Computed values

AgInSeS (space group I2_12_12_1, orthorhombic) by r2SCAN+rVV10 -> density ρ 5.37 g/cc, energy above the lowest-energy combination of other phases 5 meV/atom, crystal binding energy relative to isolated atoms 3.42 eV atom⁻¹
Sc5Rh4Si10 (space group P4/mbm) by r2SCAN -> V/N 16.2 A^3/atom
Zn2SnGeAs4 (space group I-4, tetragonal) by HSE06 -> V/N 24.1 A^3/atom
YVB4 (space group Pbam), (110) surface by r2SCAN+rVV10 -> work function Φ 3.72 eV
Ti3Pd5 (space group P4/mmm, tetragonal) by PBEsol -> incompressibility 184 GPa
Bi2In4Se9(102) surface (space group P2_1/m, monoclinic) by r2SCAN+rVV10 -> surface energy σ 0.42 J/m²
Zr2NiGa3 (space group Cm, monoclinic) by r2SCAN -> shear modulus G 76 GPa, elastic modulus (E) 191 GPa
Pb15CdTe16 (space group Im-3m), (210) surface by r2SCAN -> surface energy σ 0.28 J/m²
Nb4N5 (space group I4/m, tetragonal), Cr as a dilute alloying solute by r2SCAN -> enthalpy of solution of Cr substituting for Nb -1.27 eV, E_sol(Cr_Nb) at the solubility limit 0.37 eV, volume change per Cr atom substituting for Nb -2.4 Å³, Cr_Nb–vacancy binding energy -0.01 eV
Zn5SeS4 (space group I-4m2, tetragonal) by r2SCAN+rVV10 -> hydrogenic donor binding energy 36.1 meV, orbit radius of a donor electron in the hydrogenic model 23.2 angstrom, static dielectric constant for point-charge screening 8.6
Cu2GaAlTe4 (space group I-4, tetragonal) by HSE06 -> calculated minimum direct band gap 1.66 eV, calculated Eg (with SOC) 1.34 eV; vs measured: Cu2GaAlTe4 (alloy, I-42d): band gap = 1.65 eV (film, optical absorption)
Ca3Al2P4 (space group C2/c, monoclinic) by HSE06 -> V/N 22.3 A^3/atom
MnPt11Ge24 (space group P2/m, monoclinic) by PBEsol -> magnetic moment per atom 0.00 μB per atom
Ba7SrTi8O24 (space group I4mm, tetragonal) by r2SCAN -> V/N 12.8 A^3/atom
ZrNiPb(100) surface (space group F-43m, cubic), no spin by r2SCAN+rVV10 (remark: may be polar) -> surface energy σ 2.05 J/m²
ScHf2N3 (space group P-3m1), (0001) surface by RPA, on RPBE's structures -> adsorption energy of CO in the random phase approximation -1.49 eV
AlSiCN (space group Pmn2_1, orthorhombic) by r2SCAN+rVV10 -> shear modulus G 160 GPa, elastic modulus (E) 386 GPa
La2Zn3Ga5 (space group Ibam, orthorhombic) by r2SCAN -> V/N 19.6 A^3/atom
γ-Ca2SiO4 (space group Pnma, orthorhombic) by the study of doping limits (r2SCAN, against HSE06's band edges) -> EC − EF at the n-type doping limit 0.00 eV, VBM-referenced Fermi energy at the hole-doping limit 0.61 eV
η-Fe5Si3 by r2SCAN -> density ρ 6.61 g/cc, energy above the lowest-energy combination of other phases 6 meV/atom, crystal binding energy relative to isolated atoms 4.91 eV atom⁻¹, density of states at the Fermi level 0.55 per eV per atom; vs measured: density = 6.46 g/cm³ (Mn5Si3 type)
Ba3Zn2P4(20-1) surface (space group C2/m, monoclinic) by r2SCAN -> IP 1.92 eV
TiGeTe6 (space group C2/m, monoclinic), no spin by r2SCAN+rVV10 -> density ρ 6.18 g/cc, crystal binding energy relative to isolated atoms 3.34 eV atom⁻¹; vs measured: TiGeTe6 (monoclinic): density = 6.39 g/cm³ (single crystal, 113 K, X-ray density)
Cu2CdSiTe3Se(001) surface (space group Cm, monoclinic) by r2SCAN+rVV10 -> surface energy σ 0.44 J/m²
Mg2ZnS3 (space group Cmc21) by evGW0 from r2SCAN -> minimum direct band gap (evGW0) 5.20 eV